{"formula": "rock-salt LaSe", "sg": "Fm-3m", "xc": "LDA", "electronic density of states near the Fermi level (within about 0.2 eV) [states/eV per atom]": 0.647, "mean magnitude of the group velocity on the Fermi surface [10⁵ m/s]": 6.372}
{"formula": "orthorhombic In2GaN3 (indium gallium nitride)", "sg": "Imm2", "xc": "PBE", "V/N [Å³ per atom]": 14.5}
{"formula": "cubic intermetallic PdNi", "sg": "Pm-3m", "xc": "PBEsol", "formation energy from the elements [eV atom⁻¹]": 0.09}
{"formula": "monoclinic In2Ga3P3As2", "sg": "Cm", "xc": "PBE", "lattice parameter a [Å]": 13.55, "length of lattice vector b [Å]": 4.087, "length of lattice vector c [Å]": 9.990, "calculated density [g cm⁻³]": 4.692, "avg. NN distance r_NN [Å]": 2.442, "β (conventional cell) [°]": 119.3}
{"formula": "tetragonal GeSi5N8", "sg": "I-4", "case": "uniaxial strain ε = -1.5% along [110]", "xc": "HSE06@PBE", "calculated smallest direct gap [eV]": 5.496}
{"formula": "monoclinic copper diphosphide", "sg": "P21/c", "case": "(010) biaxial strain, ε = +1%", "xc": "PBE", "longest Cu–X distance (X = first-shell neighbor) [Å]": 2.498}
{"formula": "orthorhombic intermetallic MnFe2Ir4Ni5", "sg": "Pmmm", "xc": "PET-OMat-S (machine-learned potential)", "bulk elastic modulus [GPa]": 183}
{"formula": "rhombohedral lithium aluminum disulfide", "sg": "R3m", "case": "lattice parameters set to LiAlSe2 values", "xc": "GW (G0W0@PBE)", "calculated smallest direct gap [eV]": 2.944}
{"formula": "half-Heusler CePdBi", "xc": "PBEsol", "formation energy from the elements [eV atom⁻¹]": -0.79}
{"formula": "orthorhombic Mg2Cu3O5 (magnesium copper oxide)", "sg": "Imm2", "xc": "PBEsol", "V/N [Å³ per atom]": 11.4}
{"formula": "monoclinic AgH4SbO4", "sg": "P2/m", "xc": "LDA", "orientationally averaged effective hole mass (harmonic average) [m_e]": 1.591}
{"formula": "trigonal WZrS3Se", "sg": "P3m1", "case": "lattice parameters set to WMoS3Se values", "xc": "PBE+D3(BJ)", "avg. NN distance r_NN [Å]": 2.490, "mean distance between the zirconium site and the 6 closest atoms [Å]": 2.571}
{"formula": "trigonal GeSnC", "sg": "P3m1", "xc": "MACE-MPA-0 (machine-learned potential)", "V/N [Å³ per atom]": 18.4}
{"formula": "monoclinic ScAlSi2O7", "sg": "C2", "case": "(100) biaxial strain, ε = +1.5%", "xc": "PBE", "electron band mass [m_e]": 1.68}
{"formula": "rhombohedral RuCo3Si8 (ruthenium cobalt silicide)", "sg": "R-3m", "case": "(0001) biaxial strain, ε = -1.2%", "xc": "SevenNet-0 (machine-learned potential)", "V/N [Å³ per atom]": 13.3}
{"formula": "rhombohedral Fe3Au3O8 (iron gold oxide)", "sg": "R32", "xc": "PBE", "remark": "doubtful", "lattice parameter a [Å]": 7.891, "length of lattice vector c [Å]": 9.884}
{"formula": "trigonal Al2PAs", "sg": "P3m1", "case": "(0001) biaxial strain, ε = +0.75%", "xc": "PBEsol", "wavenumber of the lowest-lying optical phonon at the Brillouin zone centre (negative if imaginary) [cm⁻¹]": 49.00, "mean clamped-ion dielectric constant": 8.941, "directionally averaged long-wavelength refractive index": 2.990, "birefringence Δn (n_e − n_o)": -0.017}
{"formula": "trigonal ScInN2 (scandium indium nitride)", "sg": "P3m1", "case": "(0001) biaxial strain, ε = -0.75%", "xc": "GW (G0W0@PBE)", "calculated smallest direct gap [eV]": 2.174}
{"formula": "tetragonal Mg2CdZnO4 (magnesium cadmium zinc oxide)", "sg": "P4/mmm", "case": "(100) biaxial strain, ε = -1%", "xc": "MACE-MPA-0 (machine-learned potential)", "wavenumber of the lowest-lying optical phonon at the Brillouin zone centre (negative if imaginary) [cm⁻¹]": 88.38}
{"formula": "rhombohedral Li8HfO6 (lithium hafnium oxide)", "sg": "R-3", "xc": "PBE0@PBE", "calculated smallest direct gap [eV]": 8.150}
{"formula": "hexagonal intermetallic LaMgGa", "sg": "P-6m2", "xc": "rSCAN", "electronic density of states near the Fermi level (within about 0.2 eV) [states/eV per atom]": 0.869, "mean magnitude of the group velocity on the Fermi surface [10⁵ m/s]": 3.224}
{"formula": "rhombohedral gallium(III) phosphide", "sg": "R-3m", "measured": "GaP (F-43m): shear modulus = 56.5 GPa, Young's modulus = 140 GPa, Poisson's ratio = 0.305 (298 K), nanoindentation hardness = 11 GPa (Berkovich tip), longitudinal speed of sound = 6.33 km/s", "xc": "PET-MAD-S 1.6 (machine-learned potential)", "Voigt–Reuss–Hill shear modulus [GPa]": 50.72, "polycrystalline Young's modulus (Hill) [GPa]": 124.9, "energy difference ΔE with respect to the zincblende phase [meV per atom]": 130.9, "ν (Hill average)": 0.231, "calculated Vickers hardness (empirical relation) [GPa]": 7.658, "polycrystalline P-wave velocity [km s⁻¹]": 5.930}
{"formula": "rhombohedral Al5P2As3", "sg": "R3m", "xc": "PBE", "bulk elastic modulus [GPa]": 73}
{"formula": "tetragonal Li3AuF4 (lithium gold fluoride)", "sg": "I4/mmm", "xc": "PBE", "wavenumber of the lowest-lying optical phonon at the Brillouin zone centre (negative if imaginary) [cm⁻¹]": -137.3}
{"formula": "trigonal lanthanum lutetium oxide", "sg": "P3m1", "case": "biaxially strained by -2.4% in the (0001) plane, cell otherwise fixed", "measured": "unstrained LaLuO3 (perovskite, Pnma): optical gap = 5.6 eV", "xc": "HSE06@PBE", "calculated smallest direct gap [eV]": 6.399}
{"formula": "In2SeS", "sg": "R3m", "xc": "PET-OMAD-S+D3(BJ) (machine-learned potential)", "remark": "without LO-TO splitting", "maximum zone-center phonon frequency (no LO-TO splitting) [cm⁻¹]": 275}
{"formula": "monoclinic CdMnSeTe", "sg": "Cm", "xc": "SevenNet-l3i5 (machine-learned potential)", "wavenumber of the lowest-lying optical phonon at the Brillouin zone centre (negative if imaginary) [cm⁻¹]": 27.24}
{"formula": "BaSi", "sg": "Cmcm", "case": "+1.5% biaxial strain in the (001) plane", "measured": "unstrained BaSi (Cmcm): volume = 30.97 Å³/atom (diffraction)", "xc": "SevenNet-0 (machine-learned potential)", "V/N [Å³ per atom]": 32.3}
{"formula": "cubic intermetallic MoIr", "sg": "Pm-3m", "xc": "r2SCAN", "calculated density [g cm⁻³]": 15.62, "avg. NN distance r_NN [Å]": 2.710, "lattice parameter a [Å]": 3.129, "shortest Ir–X distance (X any atom) [Å]": 2.710}
{"formula": "cubic Ba2RuSnO6 (barium ruthenium tin oxide)", "sg": "Fm-3m", "xc": "MACE-MPA-0 (machine-learned potential)", "bulk elastic modulus [GPa]": 129}
{"formula": "monoclinic AlB7N8", "sg": "Cm", "case": "P = 1 GPa", "xc": "r2SCAN+D3(BJ)", "electron band mass [m_e]": 1.64}
{"formula": "Ga2Al3BN6", "sg": "P3m1", "xc": "LAK", "calculated energy gap [eV]": 3.60}